compound & space group & case & observed & theory & cell volume per atom [Å^3/atom] \\
\hline
anatase-type ZrO$_2$ & - & under uniaxial strain of -1% in the [001] direction & unstrained ZrO2 (P21/c): volume 11.88 Å³/atom (diffraction) & DFT (PBEsol) & 14.2 \\
PdCo$_2$Ti & P4mm, tetragonal & - & - & DFT (PBE) & 13.3 \\
Ru$_2$Zr$_2$AsP & P-6, hexagonal & - & - & DFT-LDA & 15.3 \\
Cr6PSb5 & R32 & - & - & SevenNet-l3i5 (machine-learned potential) & 19.3 \\
CdGe$_4$Se$_2$Te$_3$ & I4mm, tetragonal & - & - & DFT (PBE) & 26.8 \\
Bi$_5$Sb$_3$ & R3m, rhombohedral & under uniaxial strain of -0.8% in the [11-20] direction & - & r²SCAN+D4 & 34.1 \\
VTi$_2$ZrC$_4$ & Pmmm, orthorhombic & ε$_{biax}$ = -3.6% in the (001) plane & - & DFT (PBE) & 10.1 \\
TiSnN$_2$Cl$_2$ & Pmm2, orthorhombic & - & - & SevenNet-0+D3(BJ) (machine-learned potential) & 18.0 \\
rorisite (CaFCl) & - & ε$_{biax}$ = +3.6% in the (100) plane & unstrained CaFCl (P4/nmm): volume 17.23 Å³/atom (diffraction) & r2SCAN meta-GGA & 18.0 \\
α-quartz SiO$_2$ & - & under uniaxial strain of +2% in the [0001] direction & unstrained SiO2 (P3121): volume 12.58 Å³/atom (diffraction) & rigid-ion Morse (force field) & 12.9 \\
VTaHfN$_3$ & P3m1, trigonal & - & - & DFT (PBEsol) & 10.1 \\
ordered Sc$_{0.6}$In$_{0.4}$N & I4/mmm, tetragonal & ε$_{biax}$ = +0.5% in the (001) plane & - & PET-MAD-S 1.6 (machine-learned potential) & 11.9 \\
AgLiO & I4/mmm, tetragonal & I4/mmm before relaxation & - & DFT (PBE) & 13.7 \\
ordered Ge$_{0.875}$Si$_{0.125}$ & P3m1, trigonal & - & - & PET-MAD-S 1.6 (machine-learned potential) & 22.6 \\
In2Ga2N3Sb & P3m1 & - & - & rev-vdW-DF2 & 17.3 \\
Al$_3$P$_2$As & P3m1, trigonal & ε$_{biax}$ = +1.5% in the (10-10) plane & - & PET-MAD-S 1.6 (machine-learned potential) & 21.8 \\